Simulation summary

NiSO4 (Cmcm) by r2SCANh => formation energy -1.5 eV per atom; vs experiment: formation enthalpy -213 kcal/mol (298 K, dissociation pressure)
ferruccite (sodium borofluoride) by HSE => lattice constant a 6.882 Å, lattice constant b 6.252 Å, lattice constant c 6.865 Å; vs experiment: a = 6.842, b = 6.272, c = 6.795 Å (293 K, synchrotron powder XRD, on the paper's own axes)